[PBEsol on HSE06 bands + spin-orbit coupling] ScInN2 (P-4m2), -1% biaxial strain in the (001) plane: electron mobility at 300 K (mean over directions) = 562.4 cm²/(V s), electron mobility at 300 K (in the strained plane, on average) = 602.9 cm²/(V s), electron mobility at 300 K (normal to the strained plane) = 481.5 cm²/(V s), hole mobility at 300 K (mean over directions) = 43.77 cm²/(V s), hole mobility at 300 K (in the strained plane, on average) = 39.40 cm²/(V s), hole mobility at 300 K (normal to the strained plane) = 52.50 cm²/(V s)
[PBEsol on HSE06 bands + spin-orbit coupling] Al2PAs (P-4m2), (001) in-plane biaxial strain of +1%: electron mobility at 300 K (mean over directions) = 624.7 cm²/(V s), electron mobility at 300 K (in the strained plane, on average) = 516.7 cm²/(V s), electron mobility at 300 K (normal to the strained plane) = 840.7 cm²/(V s), hole mobility at 300 K (mean over directions) = 153.0 cm²/(V s)
[PBEsol on HSE06 bands + spin-orbit coupling] AlYN2 (P3m1): electron mobility at 300 K (mean over directions) = 358.2 cm²/(V s), electron mobility at 300 K (in the basal plane) = 402.7 cm²/(V s), electron mobility at 300 K (along c) = 269.2 cm²/(V s)
[PBEsol on HSE06 bands + spin-orbit coupling] GaCaSiH (P3m1), (0001) in-plane biaxial strain of +1.5%: electron mobility at 300 K (mean over directions) = 245.3 cm²/(V s), electron mobility at 300 K (in the strained plane, on average) = 309.5 cm²/(V s), electron mobility at 300 K (normal to the strained plane) = 116.8 cm²/(V s), hole mobility at 300 K (mean over directions) = 445.6 cm²/(V s), hole mobility at 300 K (in the strained plane, on average) = 493.9 cm²/(V s), hole mobility at 300 K (normal to the strained plane) = 349.1 cm²/(V s)
[PBEsol on HSE06 bands + spin-orbit coupling] AlInP2 (P-4m2): electron mobility at 300 K (mean over directions) = 306.7 cm²/(V s), electron mobility at 300 K (in the basal plane) = 245.2 cm²/(V s), electron mobility at 300 K (along c) = 429.7 cm²/(V s), electron mobility at 300 K (in the strained plane, on average) = 337.4 cm²/(V s), electron mobility at 300 K (normal to the strained plane) = 245.2 cm²/(V s), hole mobility at 300 K (mean over directions) = 183.4 cm²/(V s); vs observed: Al0.5In0.5P (alloy, F-43m): electron mobility = 400 cm²/(V s) (1e+17 carriers per cm³, 300 K, n-type, Se-doped)
[PBEsol on HSE06 bands + spin-orbit coupling] rock-salt calcium selenide: electron mobility at 300 K (mean over directions) = 75.32 cm²/(V s), hole mobility at 300 K (mean over directions) = 45.13 cm²/(V s)
[PBEsol on HSE06 bands + spin-orbit coupling] rutile stannic oxide (P4_2/mnm), 4 GPa: electron mobility at 300 K (mean over directions) = 315.1 cm²/(V s), electron mobility at 300 K (in the basal plane) = 267.7 cm²/(V s), electron mobility at 300 K (along c) = 410.0 cm²/(V s); vs observed: SnO2 (P42/mnm) at ambient pressure: electron mobility = 260 cm²/(V s), electron mobility = 250 cm²/(V s) (bulk, approximate value)
[PBEsol on HSE06 bands + spin-orbit coupling] InBN2 (P-4m2): electron mobility at 300 K (mean over directions) = 719.3 cm²/(V s), electron mobility at 300 K (in the basal plane) = 729.9 cm²/(V s), electron mobility at 300 K (along c) = 698.1 cm²/(V s), hole mobility at 300 K (mean over directions) = 85.33 cm²/(V s), hole mobility at 300 K (in the basal plane) = 86.76 cm²/(V s), hole mobility at 300 K (along c) = 82.47 cm²/(V s)
[PBEsol on HSE06 bands + spin-orbit coupling] ZnMgSe2 (P3m1), (0001) in-plane biaxial strain of -1.5%: electron mobility at 300 K (mean over directions) = 488.0 cm²/(V s), electron mobility at 300 K (in the strained plane, on average) = 503.8 cm²/(V s), electron mobility at 300 K (normal to the strained plane) = 456.4 cm²/(V s), hole mobility at 300 K (mean over directions) = 51.14 cm²/(V s), hole mobility at 300 K (in the strained plane, on average) = 67.02 cm²/(V s), hole mobility at 300 K (normal to the strained plane) = 19.38 cm²/(V s)
[PBEsol on HSE06 bands + spin-orbit coupling] wurtzite boron phosphide (P6_3mc), (11-20) in-plane biaxial strain of -1.2% (remark: doubtful): electron mobility at 300 K (mean over directions) = 2384 cm²/(V s), electron mobility at 300 K (in the strained plane, on average) = 2481 cm²/(V s), electron mobility at 300 K (normal to the strained plane) = 2190 cm²/(V s), hole mobility at 300 K (mean over directions) = 3418 cm²/(V s), hole mobility at 300 K (normal to the strained plane) = 2431 cm²/(V s); vs observed: unstrained BP (F-43m): electron mobility = 120 cm²/(V s) (300 K, drift mobility, purest material); unstrained BP (zincblende, F-43m): hole mobility = 500 cm²/(V s) (300 K, heavy holes)
[PBEsol on HSE06 bands + spin-orbit coupling] ZnMgO2 (R-3m), (0001) in-plane biaxial strain of +1.5%: electron mobility at 300 K (mean over directions) = 229.1 cm²/(V s), electron mobility at 300 K (in the strained plane, on average) = 220.8 cm²/(V s), electron mobility at 300 K (normal to the strained plane) = 245.9 cm²/(V s)
[PBEsol on HSE06 bands + spin-orbit coupling] B1 calcium telluride, (001) in-plane biaxial strain of -1%: electron mobility at 300 K (mean over directions) = 103.5 cm²/(V s), electron mobility at 300 K (in the strained plane, on average) = 103.7 cm²/(V s), electron mobility at 300 K (normal to the strained plane) = 103.2 cm²/(V s), hole mobility at 300 K (mean over directions) = 86.11 cm²/(V s), hole mobility at 300 K (in the strained plane, on average) = 88.29 cm²/(V s), hole mobility at 300 K (normal to the strained plane) = 81.74 cm²/(V s)
[PBEsol on HSE06 bands + spin-orbit coupling] cubic aluminum antimonide: electron mobility at 300 K (mean over directions) = 344.6 cm²/(V s), hole mobility at 300 K (mean over directions) = 463.4 cm²/(V s); vs observed: electron mobility = 200 cm²/(V s) (295 K, Hall mobility), hole mobility = 0.042 m²/(V s) (300 K, pure)
[PBEsol on HSE06 bands + spin-orbit coupling] GeSiO4 (Cmmm): electron mobility at 300 K (mean over directions) = 323.6 cm²/(V s)
[PBEsol on HSE06 bands + spin-orbit coupling] CsAu (Pm-3m), -1% biaxial strain in the (001) plane: electron mobility at 300 K (mean over directions) = 177.6 cm²/(V s), electron mobility at 300 K (in the strained plane, on average) = 169.7 cm²/(V s), electron mobility at 300 K (normal to the strained plane) = 193.3 cm²/(V s), hole mobility at 300 K (mean over directions) = 428.7 cm²/(V s), hole mobility at 300 K (in the strained plane, on average) = 434.4 cm²/(V s), hole mobility at 300 K (normal to the strained plane) = 417.5 cm²/(V s)
[PBEsol on HSE06 bands + spin-orbit coupling] GaAlN2 (P4/mmm), +1.2% biaxial strain in the (001) plane: electron mobility at 300 K (mean over directions) = 860.0 cm²/(V s), electron mobility at 300 K (in the strained plane, on average) = 782.7 cm²/(V s), electron mobility at 300 K (normal to the strained plane) = 1015 cm²/(V s), hole mobility at 300 K (mean over directions) = 86.97 cm²/(V s), hole mobility at 300 K (in the strained plane, on average) = 52.27 cm²/(V s), hole mobility at 300 K (normal to the strained plane) = 156.4 cm²/(V s); vs observed: Al0.5Ga0.5N (alloy, P63mc): electron mobility = 74 cm²/(V s) (film, 4.4e+18 carriers per cm³, n-type, Si-In co-doped); Al0.5Ga0.5N (alloy, wurtzite, P63mc): hole mobility = 2.7 cm²/(V s) (film, 2.2e+17 carriers per cm³, p-type, Mg-doped, on AlN/sapphire template)
[PBEsol on HSE06 bands + spin-orbit coupling] Zn2MgO3 (P3m1), uniaxial strain ∥ [0001]: +0.5%: electron mobility at 300 K (mean over directions) = 211.1 cm²/(V s), electron mobility at 300 K (along the stress) = 218.4 cm²/(V s), electron mobility at 300 K (across the stress, on average) = 207.5 cm²/(V s)
[PBEsol on HSE06 bands + spin-orbit coupling] GeSiC2 (P-4m2), (100) in-plane biaxial strain of +2% (remark: doubtful): electron mobility at 300 K (mean over directions) = 1121 cm²/(V s), electron mobility at 300 K (in the strained plane, on average) = 1242 cm²/(V s), electron mobility at 300 K (normal to the strained plane) = 878.6 cm²/(V s), hole mobility at 300 K (mean over directions) = 463.0 cm²/(V s), hole mobility at 300 K (in the strained plane, on average) = 212.1 cm²/(V s), hole mobility at 300 K (normal to the strained plane) = 964.9 cm²/(V s)
[PBEsol on HSE06 bands + spin-orbit coupling] AlBN2 (P-4m2): electron mobility at 300 K (mean over directions) = 658.8 cm²/(V s), electron mobility at 300 K (in the basal plane) = 771.9 cm²/(V s), electron mobility at 300 K (along c) = 432.7 cm²/(V s), hole mobility at 300 K (mean over directions) = 91.36 cm²/(V s), hole mobility at 300 K (in the basal plane) = 104.7 cm²/(V s), hole mobility at 300 K (along c) = 64.62 cm²/(V s)
[PBEsol on HSE06 bands + spin-orbit coupling] wurtzite boron nitride, (11-20) in-plane biaxial strain of +0.8%: electron mobility at 300 K (mean over directions) = 2106 cm²/(V s), electron mobility at 300 K (in the strained plane, on average) = 2120 cm²/(V s), electron mobility at 300 K (normal to the strained plane) = 2080 cm²/(V s), hole mobility at 300 K (mean over directions) = 562.1 cm²/(V s), hole mobility at 300 K (in the strained plane, on average) = 361.2 cm²/(V s), hole mobility at 300 K (normal to the strained plane) = 964.0 cm²/(V s); vs observed: BN (zincblende, F-43m): electron mobility = 200 cm²/(V s) (n-type, highest achieved, donor density 6e16 cm-3); unstrained BN (cubic, F-43m): hole mobility = 500 cm²/(V s) (300 K)
[PBEsol on HSE06 bands + spin-orbit coupling] cubic zinc telluride, uniaxial strain ∥ [111]: +3%: electron mobility at 300 K (mean over directions) = 1350 cm²/(V s), electron mobility at 300 K (along the stress) = 1422 cm²/(V s), electron mobility at 300 K (across the stress, on average) = 1313 cm²/(V s), hole mobility at 300 K (mean over directions) = 255.4 cm²/(V s), hole mobility at 300 K (along the stress) = 101.2 cm²/(V s), hole mobility at 300 K (across the stress, on average) = 332.5 cm²/(V s); vs observed: unstrained ZnTe (F-43m): hole mobility = 75 cm²/(V s) (300 K, Hall mobility, Hall effect); unstrained ZnTe (sphalerite, F-43m): electron mobility = 340 cm²/(V s) (298 K)
[PBEsol on HSE06 bands + spin-orbit coupling] zinc-blende GaAs (F-43m): electron mobility at 300 K (mean over directions) = 9119 cm²/(V s), electron mobility at 300 K (along the stress) = 9119 cm²/(V s), electron mobility at 300 K (across the stress, on average) = 9119 cm²/(V s), hole mobility at 300 K (mean over directions) = 402.1 cm²/(V s), hole mobility at 300 K (along the stress) = 402.1 cm²/(V s), hole mobility at 300 K (across the stress, on average) = 402.1 cm²/(V s); vs observed: electron mobility = 0.85 m²/(V s), or 8500 cm²/(V s) (zinc blende, 298 K), hole mobility = 400 cm²/(V s) (300 K, handbook's upper value for pure samples)
[PBEsol on HSE06 bands + spin-orbit coupling] B2AsSb (R3m): electron mobility at 300 K (mean over directions) = 681.6 cm²/(V s), electron mobility at 300 K (in the basal plane) = 685.2 cm²/(V s), electron mobility at 300 K (along c) = 674.3 cm²/(V s), electron mobility at 300 K (along the stress) = 674.3 cm²/(V s), electron mobility at 300 K (across the stress, on average) = 685.2 cm²/(V s), hole mobility at 300 K (mean over directions) = 3130 cm²/(V s)
[PBEsol on HSE06 bands + spin-orbit coupling] half-Heusler HfPtGe (F-43m), +1.6% uniaxial strain along [001]: electron mobility at 300 K (mean over directions) = 66.99 cm²/(V s), electron mobility at 300 K (along the stress) = 76.18 cm²/(V s), electron mobility at 300 K (across the stress, on average) = 62.39 cm²/(V s), hole mobility at 300 K (mean over directions) = 232.2 cm²/(V s), hole mobility at 300 K (along the stress) = 209.8 cm²/(V s), hole mobility at 300 K (across the stress, on average) = 243.4 cm²/(V s)
[PBEsol on HSE06 bands + spin-orbit coupling] Zn2STe (P3m1), (0001) in-plane biaxial strain of -1%: electron mobility at 300 K (mean over directions) = 462.8 cm²/(V s), electron mobility at 300 K (in the strained plane, on average) = 439.8 cm²/(V s), electron mobility at 300 K (normal to the strained plane) = 509.0 cm²/(V s), hole mobility at 300 K (mean over directions) = 163.0 cm²/(V s), hole mobility at 300 K (in the strained plane, on average) = 229.7 cm²/(V s), hole mobility at 300 K (normal to the strained plane) = 29.66 cm²/(V s)
[PBEsol on HSE06 bands + spin-orbit coupling] antiperovskite Ca3NSb, uniaxial strain ∥ [001]: +3.6%: electron mobility at 300 K (mean over directions) = 180.5 cm²/(V s), electron mobility at 300 K (along the stress) = 317.0 cm²/(V s), electron mobility at 300 K (across the stress, on average) = 112.2 cm²/(V s), hole mobility at 300 K (mean over directions) = 245.8 cm²/(V s), hole mobility at 300 K (along the stress) = 164.2 cm²/(V s), hole mobility at 300 K (across the stress, on average) = 286.6 cm²/(V s)
[PBEsol on HSE06 bands + spin-orbit coupling] 2H-SnS2 (P-3m1): electron mobility at 300 K (mean over directions) = 75.82 cm²/(V s), electron mobility at 300 K (in the basal plane) = 80.36 cm²/(V s), electron mobility at 300 K (along c) = 66.75 cm²/(V s), electron mobility at 300 K (in the strained plane, on average) = 80.36 cm²/(V s), electron mobility at 300 K (normal to the strained plane) = 66.75 cm²/(V s), hole mobility at 300 K (mean over directions) = 15.77 cm²/(V s); vs observed: electron mobility = 51.5 cm²/(V s) (295 K, Hall mobility, highest value in a review's table), electron mobility = 46 cm²/(V s) (single crystal, 298 K, n-type, vapor transport, annealed 500 C in <1 atm sulfur)
[PBEsol on HSE06 bands + spin-orbit coupling] zinc germanium nitride (R-3m) (remark: doubtful): electron mobility at 300 K (mean over directions) = 219.2 cm²/(V s), electron mobility at 300 K (in the basal plane) = 234.4 cm²/(V s), electron mobility at 300 K (along c) = 188.7 cm²/(V s), hole mobility at 300 K (mean over directions) = 64.83 cm²/(V s), hole mobility at 300 K (in the basal plane) = 51.73 cm²/(V s), hole mobility at 300 K (along c) = 91.03 cm²/(V s); vs observed: ZnGeN2 (alloy, P63mc): electron mobility = 17 cm²/(V s) (film, 295 K, Hall mobility, Hall effect); ZnGeN2 (phase not stated): electron mobility = 17 cm²/(V s) (298 K, Hall mobility, highest among MOCVD films on sapphire, unintentional n-type 2e18-2e19 cm-3)
[PBEsol on HSE06 bands + spin-orbit coupling] cubic indium(III) phosphide (F-43m): electron mobility at 300 K (mean over directions) = 3695 cm²/(V s), electron mobility at 300 K (along the stress) = 3695 cm²/(V s), electron mobility at 300 K (across the stress, on average) = 3695 cm²/(V s), hole mobility at 300 K (mean over directions) = 170.4 cm²/(V s), hole mobility at 300 K (along the stress) = 170.4 cm²/(V s), hole mobility at 300 K (across the stress, on average) = 170.4 cm²/(V s); vs observed: electron mobility = 4600 cm²/(V s) (cubic, 300 K), hole mobility = 150 cm²/(V s) (cubic, 300 K)
[PBEsol on HSE06 bands + spin-orbit coupling] silicon carbide (P-6m2), (0001) in-plane biaxial strain of -1.5%: electron mobility at 300 K (mean over directions) = 179.3 cm²/(V s), electron mobility at 300 K (in the strained plane, on average) = 234.4 cm²/(V s), electron mobility at 300 K (normal to the strained plane) = 69.17 cm²/(V s), hole mobility at 300 K (mean over directions) = 54.45 cm²/(V s), hole mobility at 300 K (in the strained plane, on average) = 67.93 cm²/(V s), hole mobility at 300 K (normal to the strained plane) = 27.49 cm²/(V s); vs observed: unstrained SiC (4H): hole mobility = 120 cm²/(V s) (300 K, bulk); unstrained SiC (4H, P63mc): electron mobility = 1000 cm²/(V s)
[PBEsol on HSE06 bands + spin-orbit coupling] wurtzite zinc(II) selenide: electron mobility at 300 K (mean over directions) = 783.7 cm²/(V s), electron mobility at 300 K (in the basal plane) = 765.0 cm²/(V s), electron mobility at 300 K (along c) = 821.3 cm²/(V s), hole mobility at 300 K (mean over directions) = 70.69 cm²/(V s), hole mobility at 300 K (in the basal plane) = 83.00 cm²/(V s), hole mobility at 300 K (along c) = 46.09 cm²/(V s); vs observed: ZnSe (F-43m): electron mobility = 0.054 m²/(V s) (300 K, Hall mobility, highest value), hole mobility = 28 cm²/(V s) (298 K); ZnSe (phase not stated): electron mobility = 530 cm²/(V s) (300 K, zincblende and wurtzite not distinguished); ZnSe (sphalerite, F-43m): electron mobility = 540 cm²/(V s) (298 K); ZnSe (zincblende, F-43m): hole mobility = 28 cm²/(V s) (300 K, intrinsic)
[PBEsol on HSE06 bands + spin-orbit coupling] α-germanium: electron mobility at 300 K (mean over directions) = 3272 cm²/(V s), electron mobility at 300 K (in the strained plane, on average) = 3272 cm²/(V s), electron mobility at 300 K (normal to the strained plane) = 3272 cm²/(V s), hole mobility at 300 K (mean over directions) = 1832 cm²/(V s), hole mobility at 300 K (in the strained plane, on average) = 1832 cm²/(V s), hole mobility at 300 K (normal to the strained plane) = 1832 cm²/(V s); vs observed: electron mobility = 3900 cm²/(V s) (low field), hole mobility = 1900 cm²/(V s) (bulk)